First-principles data

[MACE-MPA-0 (machine-learned potential)] hexagonal MoN2Ta [P-6m2, hexagonal]: average volume per atom = 10.5 A^3/atom
[SevenNet-l3i5 (machine-learned potential)] monoclinic B4CoFeNi2 [Pm, monoclinic], -2.4% uniaxial strain parallel to [100]: average volume per atom = 8.0 A^3/atom
[DFT (PBEsol)] trigonal In2NP [P3m1, trigonal]: average volume per atom = 20.0 A^3/atom
[PBE+D3(BJ)] zinc-blende BP [F-43m]: average volume per atom = 11.4 A^3/atom; vs lab value: volume 11.77 Å³/atom (diffraction)